Ge13C (I-4m2), -2% biaxial strain in the (001) plane by r²SCAN -> V/N 21 A^3/atom
In1 Ir2 Ta1 (Fm3̄m) by MACE-MPA-0 (machine-learned potential) -> V/N 17 A^3/atom
Cl4 K2 S1 (I4/mmm) by r²SCAN -> V/N 29 A^3/atom
Au2 Br1 I1 (P4̄2₁m), at a pressure of 0.5 GPa by HSE06+D3(BJ) -> V/N 28 A^3/atom
Rh2Co4AlGa5 (I4/mmm) by r²SCAN+rVV10 -> V/N 12 A^3/atom
In2 S4 Te1 (C2/m), -0.75% (001) biaxial strain by rVV10 -> V/N 27 A^3/atom
ScCu2GaO4 (P-3m1), +1.5% biaxial strain in the (0001) plane by PET-OMat-S (machine-learned potential) -> V/N 13 A^3/atom
Cd1 O2 Zn1 (P4/mmm) by PBEsol+U -> V/N 11 A^3/atom
Au4 Ti1 (I4/m), +1.6% (110) biaxial strain by mBEEF -> V/N 17 A^3/atom
gray As (R3̄m), [112̄0] axis strained uniaxially by -1% by r²SCAN+rVV10 -> V/N 22 A^3/atom [experimental value: unstrained As (R-3m): volume = 21.53 Å³/atom (diffraction)]
Al2 Ga2 In1 N5 (Imm2) by GGA-PBEsol -> V/N 12 A^3/atom
MoCu3 (P4/mmm) by BEEF-vdW -> V/N 13 A^3/atom
Al1 In2 N4 Y1 (P4̄2m) by GGA-PBEsol -> V/N 15 A^3/atom
Cd3 Hg1 S4 (R3m) by GGA-PBEsol -> V/N 25 A^3/atom
V4GaGe (P4/mmm), -1% biaxial strain in the (001) plane by HSE -> V/N 13 A^3/atom
Ca1 Mg2 Sb2 (P3̄m1) by vdW-DF2 -> V/N 30 A^3/atom [experimental value: volume = 28.51 Å³/atom (diffraction)]
Bi2 Cs2 Pb1 Sr1 (P4̄m2) by SevenNet-l3i5 (machine-learned potential) (remark: doubtful: it relaxed to a cell whose proportions differ from the given one's by over 8%) -> V/N 48 A^3/atom
Al2 B6 N5 P3 (P3m1), -4.5% (0001) biaxial strain by r²SCAN -> V/N 9 A^3/atom
TaNi2 (P6/mmm) by GGA-PBEsol -> V/N 13 A^3/atom [experimental value: TaNi2 (I4/mmm): volume = 13.11 Å³/atom (diffraction)]
Ca2 I1 In1 O6 (R3) by r²SCAN -> V/N 15 A^3/atom
O6 Si1 Sn1 Zn2 (R3) by GGA-PBEsol -> V/N 10 A^3/atom
Al1 Au1 Ca1 Si2 (I4̄m2) by HSE -> V/N 19 A^3/atom
Al2CTe (I-42d) by rMS-RPBEl -> V/N 19 A^3/atom
Er1 Ge1 S1 (P4/nmm) by GGA-PBEsol -> V/N 20 A^3/atom